Computed values

With DFT (PBE), we obtain for YScAlN3 [No. 12] (at a pressure of 6 GPa) a volume per atom of 11.4 Å3/atom.
With DFT (PBE), we obtain for AlSn [No. 12] a formation energy of 0.15 eV/atom.
Calculations on Lu2NiSi3 [No. 58] with DFT (PBE) yield a net magnetization of 0.00 μB per atom.
Calculations on orthorhombic CrAs ((100) plane strained biaxially by -0.8%) with DFT (PBE) yield a longest As bond length in the first coordination shell of 2.570 Å.
With DFT (PBE), we obtain for PbF2 [Fm-3m] (+2.4% biaxial strain in the (001) plane) a volume per atom of 18.4 Å3/atom. In experiments on unstrained PbF2 (Fm-3m), the volume is 17.38 Å³/atom (diffraction).
With DFT (PBE), we obtain for Ga2CS [No. 156] an orientationally averaged effective hole mass (harmonic average) of 0.298 m0.
Calculations on 1T-TiSe2 [P-3m1] (+2% biaxial strain in the (0001) plane) with PBE+D3(BJ) yield a volume per atom of 21.1 Å3/atom. In experiments on unstrained TiSe2 (P-3m1), the volume is 21.60 Å³/atom (diffraction).
With rev-vdW-DF2, we obtain for GeBiSb3Te7 [No. 156] ((0001) plane strained biaxially by -1.2%) (remark: doubtful: the gap is so narrow that the bands may be inverted) a CBM effective mass of 0.10 m0.
Calculations on YLuScAlO6 [R3] with r²SCAN0 yield a calculated smallest valence-to-conduction band gap at the same k-point of 7.476 eV.
With DFT (PBEsol), we obtain for rock salt TlCl a formation energy of -0.96 eV/atom. When TlCl (Pm-3m) is measured, the formation enthalpy is -204.9 kJ/mol (298 K).
Calculations on TaNb5N6 [No. 174] with DFT (r2SCAN) yield a density of states N(E) averaged over approximately E_F ± 0.4 eV of 0.126 states/eV per atom.
Calculations on δ′-Ti2N ((001) plane strained biaxially by -3%) with PET-OMAD-S (machine-learned potential) yield a strain energy of 33.31 meV per atom and an average in-plane stress (tensile positive) of -15.73 GPa.